First-principles data

CuBS2 (space group R3c) was studied in HSE06 hybrid DFT, where its calculated band gap equals 2.29 eV. Measurements on CuBS2 (I-42d) find a band gap of 3.61 eV (powder, UV-Vis diffuse reflectance).
AlSiP3 (space group Pnma) was studied in HSE06 hybrid DFT, where its calculated band gap equals 0.62 eV.
MnPtO4 (space group I41md) was studied in HSE06 hybrid DFT, where its calculated band gap equals 1.33 eV.
Within an optimally tuned hybrid with spin-orbit coupling, AlGaGeSiAs2 (space group Pmn21) is found to have a calculated band gap of 1.59 eV.
K2LiAlH6 (space group Fm-3m) was studied in HSE06 hybrid DFT, where its calculated band gap equals 3.56 eV.
beryllium ruthenium oxide (Be6RuO8) (space group P-42m) was studied in r2SCAN meta-GGA, where its calculated band gap equals 1.11 eV.
Within HSE06 hybrid DFT, CaFe2O4-type calcium gallate is found to have a calculated band gap of 5.10 eV.
Within HSE06 hybrid DFT, lanthanum phosphide (LaP) (space group P63/mmc) is found to have a calculated band gap of 0.22 eV.
barium magnesium oxide (Ba2MgO3) (space group C2/c) was studied in r2SCAN meta-GGA, where its calculated band gap equals 4.11 eV.
La3BiSe3 (space group Pm-3m) was studied in HSE06 hybrid DFT, where its calculated band gap equals 0.86 eV.
Ba2CsSiO4F (space group I4/mcm) was studied in HSE06 hybrid DFT, where its calculated band gap equals 5.95 eV.
cesium lead silicide (Cs2PbSi) (space group I41/a) was studied in DD-r²SCANH with spin-orbit coupling, where its calculated band gap equals 1.37 eV.
Within HSE06 hybrid DFT, GaAlTe2 (space group R3m) is found to have a calculated band gap of 1.37 eV.
Within DFT (PBEsol), scandium zirconium nitride (ScZrN2) (space group P4/mmm) is found to have a calculated band gap of 0.00 eV.
Y2NiIr intermetallic (space group Fm-3m) was studied in r2SCAN meta-GGA, where its calculated band gap equals 0.00 eV.
Within r2SCAN meta-GGA, Na3CN5 (space group Pm-3m) is found to have a calculated band gap of 3.32 eV.